First-principles data

Calculations on ZnAuSb (P63mc) with hybrid DFT (HSE06) yield a DOS within ~0.2 eV of E$_F$ of 0.300 states/eV per atom. With DFT (PBEsol), we obtain for MgAu$_2$Ga (#225) (+0.8% biaxial strain in the (001) plane) a DOS within ~0.2 eV of E$_F$ of 0.283 states/eV per atom and a mean Fermi speed of 11.10 10⁵ m/s. Calculations on ordered In$_{0.5}$Al$_{0.5}$Sb (#8) with DFT-LDA yield a DOS within ~0.2 eV of E$_F$ of 0.419 states/eV per atom and a mean Fermi speed of 9.070 10⁵ m/s. Calculations on Ti$_4$PbC$_2$Se (#187) with r²SCAN+SOC yield a DOS within ~0.2 eV of E$_F$ of 0.451 states/eV per atom. Calculations on KNi2S2 (I4/mmm) with hybrid DFT (HSE06) (remark: doubtful: it relaxed to a cell whose proportions differ from the given one's by over 8%) yield a DOS within ~0.2 eV of E$_F$ of 0.634 states/eV per atom. With DFT (r2SCAN), we obtain for PtCu (#5) (-3.6% biaxial strain in the (100) plane, other dimensions held) (remark: doubtful: the k-mesh, or the interpolation on it, may be too coarse) a DOS within ~0.2 eV of E$_F$ of 0.572 states/eV per atom. With DFT (PBEsol), we obtain for Pb$_2$NbSnO$_6$ (#123) (remark: doubtful) a DOS within ~0.2 eV of E$_F$ of 0.363 states/eV per atom. With DFT (PBEsol), we obtain for Ag$_3$Cu$_3$Sn$_2$ (#160) (at 1.5 GPa) a DOS within ~0.2 eV of E$_F$ of 0.218 states/eV per atom. With DFT-LDA, we obtain for Sr$_2$RhCoSi$_2$ (#115) (+3.6% biaxial strain in the (001) plane) a DOS within ~0.2 eV of E$_F$ of 0.782 states/eV per atom. With TM, we obtain for Mg2ZrCu (P4/mmm) a DOS within ~0.2 eV of E$_F$ of 0.750 states/eV per atom and a mean Fermi speed of 4.702 10⁵ m/s. With OFR2, we obtain for L12 Fe$_3$Pt (+1% biaxial strain in the (111) plane) a DOS within ~0.2 eV of E$_F$ of 1.002 states/eV per atom, a mean Fermi speed of 3.128 10⁵ m/s, a spin polarisation near the Fermi level of -65.85 %, a largest on-site spin moment of 2.788 μB, a strain energy of -0.204 meV per atom and an average of the two in-plane principal stresses (tension taken as positive) of 0.559 GPa. Measurements on unstrained Fe3Pt (Pm-3m) find an ordered moment of 2.7 μB (for Fe). With DFT (PBEsol), we obtain for A15 Ta$_3$Au (+2.4% uniaxial strain along [110], other dimensions held) a DOS within ~0.2 eV of E$_F$ of 1.465 states/eV per atom, a strain energy of 8.571 meV per atom and a uniaxial stress (tension positive) of 6.806 GPa. Calculations on TaNbRe4Mo2 (P-4m2) with OFR2 yield a DOS within ~0.2 eV of E$_F$ of 0.826 states/eV per atom. Calculations on RuAl4Ni5 (P3m1) with DFT (PBEsol) yield a DOS within ~0.2 eV of E$_F$ of 1.093 states/eV per atom, a spin polarisation near the Fermi level of -39.95 % and a largest on-site spin moment of 0.654 μB. With DFT (r2SCAN), we obtain for Cu$_3$AsS$_4$ (#215) (-0.8% biaxial strain in the (001) plane) a DOS within ~0.2 eV of E$_F$ of 0.261 states/eV per atom, a strain energy of 0.771 meV per atom and an average of the two in-plane principal stresses (tension taken as positive) of -0.758 GPa. Calculations on ZrTi$_2$V$_6$ (#12) (on the lattice of ZrTi2Nb6) with hybrid DFT (HSE06) yield a DOS within ~0.2 eV of E$_F$ of 0.798 states/eV per atom.